crystal; space group; theory; remark; result; expt.
Mg3Au2Zn; P4/mmm; PET-OMAD-S (machine-learned potential); without LO-TO splitting; highest Γ-point phonon frequency 277 cm^-1; -
La3In2; Immm; PBEsol; -; "mean density of states in a window of roughly ±0.2 eV centred on EF 0.876 states/eV per atom; arithmetic mean of the Voigt and Reuss shear moduli 21.58 GPa; Young's modulus (Voigt–Reuss–Hill average) 56.16 GPa; polarization-averaged intraband plasma energy 2.807 eV; orientationally averaged ρλ figure of merit 21.84 10⁻¹⁶ Ω m²; Poisson's ratio (Voigt–Reuss–Hill average) 0.301"; -
MgScGa2; P4/mmm; HISS; -; "mean density of states in a window of roughly ±0.2 eV centred on EF 0.215 states/eV per atom; arithmetic mean of the Voigt and Reuss shear moduli 63.78 GPa; Young's modulus (Voigt–Reuss–Hill average) 149.2 GPa; C11 147.9 GPa; C12 24.49 GPa; C13 42.82 GPa"; -
Li2O; P4_2/mnm; PBEsol; without LO-TO splitting; highest Γ-point phonon frequency 702 cm^-1; Li2O (antifluorite, Fm-3m): highest zone-centre phonon 520 cm⁻¹ (powder, Raman spectroscopy)